Computed values

crystal	space group	functional	remark	result	lab value
zirconium diiodide	Cm, No. 8	r2SCAN+D3	-	V/N 33.2 Å³/atom	ZrI2 (P21/m): volume 31.61 Å³/atom (diffraction)
RbTaB$_{2}$O$_{6}$	Cmcm, No. 63	r²SCAN	-	V/N 14.6 Å³/atom	-
Na$_{2}$Mn$_{3}$F$_{12}$	P2, No. 3	r2SCAN+U	-	V/N 13.0 Å³/atom	-
MnNiCuSi	F$\bar{4}$3m, No. 216	r²SCAN	-	net magnetic moment μ 0.99 μB/atom	-
Cs$_{2}$Mn$_{2}$Te$_{2}$O$_{9}$	R3m, No. 160	the learned potential PET-OMATPES, at its own relaxed structure and not DFT's	-	volume of the structure optimised with an ML potential alone 16.38 Å³/atom; MLIP formation energy of the MLIP-relaxed structure -1.575 eV/atom; E$_{hull}$ (ML potential only, no DFT relaxation) 121 meV/atom	-
GdMg$_{5}$Pt$_{2}$	Immm, No. 71	r²SCAN	-	ρ$_{calc}$ 6.62 g cm⁻³; decomposition energy (negative if stable) 40 meV/atom; cohesive energy per atom 3.63 eV/atom; DOS at E$_{F}$ 0.45 per eV per atom	-
Ti2N2ICl	P21/m	rev-vdW-DF2	-	ρ$_{calc}$ 4.12 g cm⁻³	-
CaO2	Pnma	r²SCAN	-	V/N 12.7 Å³/atom	-
Fe$_{5}$Be$_{2}$Si$_{3}$	R$\bar{3}$m, No. 166	r²SCAN	-	enthalpy of formation -0.20 eV/atom	-
Ta2CN2	P-3m1	r2SCAN+rVV10	-	enthalpy of formation -0.81 eV/atom	-
CsKH$_{2}$	I4$_{1}$/amd, No. 141	HSE	-	calculated E$_{g}$^dir 3.65 eV	-
Sr$_{2}$MnP$_{2}$	Ibam, No. 72	r²SCAN	-	maximum local magnetic moment 3.84 μ_B; magnetisation μ$_{0M}$ 0.00 T; energy change from FM to the most stable non-FM ordering -264 meV per magnetic atom	-
TaBeB	P$\bar{6}$m2, No. 187	GGA-PBE	-	enthalpy of formation -0.69 eV/atom	-
BaVN2Br	C2221	r2SCAN+rVV10	-	ρ$_{calc}$ 4.99 g cm⁻³; cohesive energy per atom 5.18 eV/atom	-
Mg$_{6}$Sn$_{2}$Si	Immm, No. 71	r²SCAN	-	V/N 24.2 Å³/atom	-
antimony pentafluoride	C2/m, No. 12	r2SCAN+D4	-	enthalpy of formation -2.41 eV/atom	-
AgFeF$_{5}$	C2/c, No. 15	r2SCAN+rVV10	-	maximum local magnetic moment 3.87 μ_B; magnetisation μ$_{0M}$ 0.00 T; energy change from FM to the most stable non-FM ordering -29 meV per magnetic atom	-
lithium tetrafluoroborate	P$\bar{4}$2m, No. 111	r2SCAN+rVV10	-	B$_{0}$ 23 GPa	-
orthorhombic GeS	Pnma	r2SCAN+rVV10	-	O$_{2}$ uptake by weight in the first reaction step 15.3 %	-
BaIr2Al2	I4/mmm	r²SCAN	-	enthalpy of formation -0.67 eV/atom	-
Ni$_{2}$(AsO$_{4}$)F	I4$_{1}$/amd, No. 141	r2SCAN+U	-	V/N 11.9 Å³/atom	-
LuIrSe$_{3}$	Pnma, No. 62	r²SCAN	-	B$_{0}$ 90 GPa	-
PtBe$_{3}$	Pm$\bar{3}$n, No. 223	GGA-PBE	-	V/N 10.2 Å³/atom	-
Sc$_{2}$Pb	P4/nmm, No. 129	r²SCAN	the magnetic order is undecided	maximum local magnetic moment 0.07 μ_B; magnetisation μ$_{0M}$ 0.01 T; magnitude of the spin polarization at the Fermi level 16 %; energy change from FM to the most stable non-FM ordering 1.2 meV per magnetic atom	-